Simulation summary

r2SCAN gives tetragonal RuMnBaP2 in P4/nmm a largest atomic moment of 3.69 μB, a magnetisation of 0.00 T, a size of the spin polarisation at Fermi level of 0.00 % and a lead of parallel spins over the best other order of -483 meV per magnetic atom.
r2SCAN predicts that tetragonal K3O3N in I4cm has an energy of formation of -1.1 eV/atom.
the study of a defect in DD-RSH-CAM (with r2SCAN+rVV10's lattice and size correction) predicts that an O_{i} center in cubic BeCd3Te4 in P-43m has a defect's acceptor level by DD-RSH-CAM, above the valence-band top of 1.51 eV and a defect's deepest level by DD-RSH-CAM, from the nearer band edge of 0.90 eV.
r2SCAN gives a (001)-oriented orthorhombic CuBiS surface in Pnma a surface energy of 0.3 J/m2.
r2SCANh gives orthorhombic Be15PbSe8S8 in Fmm2 a calculated band gap with spin-orbit coupling of 1.88 eV, a density of 3.82 g/cm³ and an energy above competing phases of 112 meV/atom.
r2SCAN gives a (10-12)-oriented trigonal Ca2BaO3 surface in P-3m1 a surface energy of 0.5 J/m2.
r2SCAN gives orthorhombic Pt2TmSi in Pnma a density of 14.36 g/cm³, an energy above competing phases of -14 meV/atom and a states at Fermi level of 0.35 per eV per atom.
r2SCAN+U gives a Zn_{i} center in tetragonal Mn2CeGe4O12 in P4/nbm a volume that one added Zn atom takes up of 8.6 Å³ and a change of the cell's net moment with one Zn atom added of 0.01 μB.
r2SCAN+rVV10 predicts that a (110)-oriented orthorhombic VYB4 surface in Pbam has a work function of 3.7 eV.
r2SCAN+rVV10 gives MgHg4S5 in I-4m2 an energy of formation of -0.5 eV/atom.
r2SCAN predicts that a Va_{N}^× center in monoclinic Hf5YN4 in C2/m (N-rich growth conditions) has a defect formation energy of 4.2 eV.
r2SCAN gives monoclinic ZnMg2S3 in Cc a volume of 22 Å³/atom.
PBEsol predicts that β-FeSi2 has a volume of 12 Å³/atom. When it is measured, the volume is 12.54 Å³/atom (diffraction).
r2SCAN+rVV10 predicts that a (20-1)-oriented monoclinic Hg5Br2 surface in C2/c has a semilocal electron affinity of 4.61 eV and a semilocal ionisation energy of 5.32 eV.
r2SCAN+rVV10 gives monoclinic As2Se3 in P2_1/c an energy of formation of -0.1 eV/atom. In the lab, As2Se3 (P21/c) shows a formation enthalpy of -102.5 kJ/mol (monoclinic, 298.15 K).
r2SCAN, against HSE06's band edges predicts that a Mg_{Ga} center in orthorhombic Ga2MgGeN4 in Pmn2_1 has a defect's acceptor level, above the valence-band top of 0.62 eV and a defect's deepest level, from the nearer band edge of 0.62 eV.